Computed values

Task: estimate the optPBE-vdW result for Pd replacing Pt (Pd(Pt)) (site 1 of 5) in NbMnPt14 [P4/mmm, tetragonal] (substituted fraction x = 1/28).
Answer: density of states within about 0.4 eV of the Fermi level 1.020 states/eV per atom, spin polarisation near the Fermi level 8.80 %, net spin moment of the cell 8.373 μB and largest spin moment on one atom 3.639 μB

Task: estimate the HSE12 result for a 2D slab of ZrTiSe2Te2.
Answer: ionization energy 5.00 eV

Task: estimate the PBEsol result for Sb replacing Se (Sb(Se)) in MgPb2S2Se [P3m1, trigonal] (substituted fraction x = 1/4).
Answer: theoretical widest gap near the Fermi level 0.251 eV and theoretical gap between filled and empty levels 0.000 eV

Task: estimate the PBEsol result for Mg2Ag3PdAl4 [P1].
Answer: density of states within about 0.4 eV of the Fermi level 0.282 states/eV per atom and energy of mixing from MgAg2Al2 and MgPd2Al2 in the C2/m structure -9.363 meV/atom

Q: What does PBEsol give for a (11-20)-oriented surface of MgCuP [P63mc, hexagonal] (film thickness 9.9 Å) (remark: doubtful: the cells may differ in a second way, such as a distortion that only some of them made, so their differences needn't come from the stated change)?
A: The electron affinity is 3.41 eV.

Task: estimate the PBEsol result for a neutral Pd vacancy in Ca3Pd2Ag7 [C2/m] (36-atom cell).
Answer: density of states within about 0.4 eV of the Fermi level 0.408 states/eV per atom

Task: estimate the OFR2 result for Cr3CAs [Cmcm, orthorhombic] (remark: not the ground state).
Answer: density of states within about 0.4 eV of the Fermi level 0.892 states/eV per atom, spin polarisation near the Fermi level 2.83 % and largest spin moment on one atom 1.193 μB

Task: estimate the HSE06 result for IrRh3P8 [P1].
Answer: mean distance from Ir to its 6 nearest neighbours 2.356 Å

Q: What does PBEsol give for Ti2Rh2AsP [P-4m2, tetragonal]?
A: The shear modulus (Hill average) is 62.31 GPa, the Young's modulus (Hill average) is 167.7 GPa, the energy of mixing from TiRhAs and TiRhP in the F-43m structure is 5.048 meV/atom, the Poisson's ratio (Hill average) is 0.346, the longitudinal speed of sound in a polycrystal is 6.107 km/s and the transverse speed of sound in a polycrystal is 2.966 km/s.

Task: estimate the AM05 result for Ge replacing Sb (Ge(Sb)) in AuSnSb [F-43m, cubic] (substituted fraction x = 1/8).
Answer: density of states within about 0.4 eV of the Fermi level 0.408 states/eV per atom

Q: What does LDA give for CaCo2SiGe [I4mm, tetragonal]?
A: The density of states within about 0.4 eV of the Fermi level is 0.548 states/eV per atom.

Task: estimate the HSE12s result for CaBi2O4 [Fdd2, orthorhombic].
Answer: theoretical smallest direct gap 2.220 eV and hole mass (harmonic mean over directions) 0.578 m_e

Task: estimate the PET-MAD-S 1.6 (machine-learned potential) result for a neutral As vacancy (site 3 of 5) in Ga4AlAs5 [Cm] (30-atom cell, from the pure elements).
Answer: formation energy 3.64 eV

Task: estimate the MACE-MPA-0 (machine-learned potential) result for Pd replacing Ni (Pd(Ni)) in Co2NiAg [P4/mmm, tetragonal] (substituted fraction x = 1/8).
Answer: substitution energy -0.14 eV

Task: estimate the r2SCAN+SOC result for a (101)-oriented surface of PtSi [I4/mcm, tetragonal] (film thickness 8.0 Å).
Answer: work function 4.71 eV
Experimentally, PtSi (Pnma) has a work function of 5.4 eV (300 K).

Task: estimate the v2-sregTM result for Ti4C3Bi [P63/mmc, hexagonal].
Answer: density of states within about 0.4 eV of the Fermi level 0.489 states/eV per atom

Task: estimate the WC result for a (110)-oriented surface of In2SnSe [I-42d, tetragonal] (film thickness 6.7 Å).
Answer: electron affinity 4.17 eV

Task: estimate the BEEF-vdW result for a (101)-oriented surface of Ti5GeSb2 [I4/mcm, tetragonal] (film thickness 6.9 Å).
Answer: work function 3.99 eV

Task: estimate the PBEsol result for a (111)-oriented surface of ceria (CeO2) [Fm-3m, cubic] (film thickness 12.5 Å).
Answer: theoretical smallest direct gap 2.006 eV
Experimentally, bulk CeO2 (cubic fluorite, Fm-3m) has a smallest direct gap of 3.27 eV (powder, UV-vis absorption).

Task: estimate the r2SCAN result for a neutral Nb monovacancy (V(Nb)) in Nb3Bi [Pm-3n, cubic] (32 atoms per supercell).
Answer: mean outward shift of the defect site's first shell of neighbours 0.007 Å and largest shift of a host atom 0.110 Å

Task: estimate the HSE06 result for a (110)-oriented surface of Ga4SiO8 [C2/m, monoclinic] (film thickness 8.5 Å).
Answer: surface energy 1.24 J/m2

Q: What does HSE06 give for PdAuNiSn2 [P3m1, trigonal]?
A: The density of states within about 0.4 eV of the Fermi level is 0.266 states/eV per atom.

Task: estimate the optB88-vdW result for a (11-20)-oriented surface of Nb2C [P-3m1, trigonal] (film thickness 7.8 Å) (remark: doubtful: it includes the strain energy of another functional's geometry).
Answer: surface energy 3.18 J/m2

Q: What does r2SCAN give for Zn replacing Mn (Zn(Mn)) in Mn2VPO7 [Cm, monoclinic] (substituted fraction x = 1/8)?
A: The substitution energy is 1.10 eV.

Q: What does r2SCAN+rVV10 give for a neutral As monovacancy (V(As)) (site 4 of 4) in In5Ga3P3As5 [Pmm2, orthorhombic] (32-atom supercell, elemental reference states)?
A: The formation energy is 2.87 eV.

Task: estimate the vdW-DF3-opt2 result for MoPt3Pd3 [P63/m].
Answer: volume 15.1 Å³/atom

Task: estimate the r2SCAN result for F replacing N (F(N)) (next to 2 Hf and 4 Ti) in HfTi7C2N2 [Pmm2, orthorhombic] (substituted fraction x = 1/6).
Answer: lattice constant a 3.111 Å, lattice constant b 7.048 Å, lattice constant c 7.209 Å, mean distance from the doped site to its 6 nearest neighbours 2.210 Å and change in volume per atom 0.673 %

Task: estimate the r2SCAN result for TiNbFe4 [P-3m1, trigonal] (remark: doubtful).
Answer: density of states within about 0.4 eV of the Fermi level 0.896 states/eV per atom, spin polarisation near the Fermi level -1.51 % and largest spin moment on one atom 2.330 μB

Task: estimate the SOGGA result for Ti replacing Si (Ti(Si)) in B2 FeSi (substituted fraction x = 1/16) (remark: doubtful: the average over energy may be far from the value at the Fermi level itself, and can even change the other way).
Answer: density of states within about 0.4 eV of the Fermi level 0.499 states/eV per atom

Q: What does HSE06 give for a (110)-oriented surface of TiNbCN [I41md, tetragonal] (film thickness 6.1 Å)?
A: The density of states within about 0.2 eV of the Fermi level is 0.315 states/eV per atom.

Task: estimate the WC result for Ag replacing Cd (Ag(Cd)) in CdSnGe2O7 [Imma, orthorhombic] (substituted fraction x = 1/4) (remark: doubtful: the cell's symmetry or starting geometry may have kept it from a lower structure).
Answer: theoretical widest gap near the Fermi level 0.340 eV and theoretical gap between filled and empty levels 0.340 eV

Task: estimate the PBEsol result for La3NiCu3 [C2/m].
Answer: elastic Debye temperature 188.9 K